Computed values

SevenNet-l3i5 (machine-learned potential) gives La5Sb3 in P63/mcm a formation energy of -1.02 eV atom⁻¹. As measured, La5Sb3 (P63/mcm) has a formation enthalpy of -853.7 kJ/mol (300 K, direct-reaction isoperibol calorimetry).
DFT (r2SCAN) gives a two-dimensional structure of TiPTe3 (remark: doubtful: it includes the strain energy of another functional's geometry) a formation energy of -0.33 eV atom⁻¹.
WC gives AlNiY in P-62m (remark: doubtful: it includes the strain energy of another functional's geometry) a formation energy of -0.61 eV atom⁻¹.
PW91 predicts that Y2HfGeO7 in Cm (remark: doubtful: it includes the strain energy of another functional's geometry) has a formation energy of -3.16 eV atom⁻¹.
PET-OMat-S (machine-learned potential) gives L10-ordered GaMn a formation energy of -0.15 eV atom⁻¹.
DFT (r2SCAN) predicts that beta-iron monoboride (remark: doubtful: it includes the strain energy of another functional's geometry) has a formation energy of 0.24 eV atom⁻¹. Experiment gives it a formation enthalpy of -71.13 kJ/mol (298 K).
DFT-LDA gives In2TeN in Ama2 a formation energy of 0.24 eV atom⁻¹.
DFT (PBEsol) gives InZnAg6 in P4/mmm (remark: doubtful: it includes the strain energy of another functional's geometry) a formation energy of -0.03 eV atom⁻¹.
MACE-MPA-0 (machine-learned potential) gives Al2YLuO6 in P4/mmm a formation energy of -3.32 eV atom⁻¹.
DFT (PBEsol) predicts that PtZnSi in F-43m has a formation energy of -0.44 eV atom⁻¹.
SevenNet-0 (machine-learned potential) predicts that PbSiF6 in R-3 has a formation energy of -2.87 eV atom⁻¹.
DFT (PBE) predicts that ScGaAl2O6 in R3 (remark: doubtful: it includes the strain energy of another functional's geometry) has a formation energy of -2.83 eV atom⁻¹.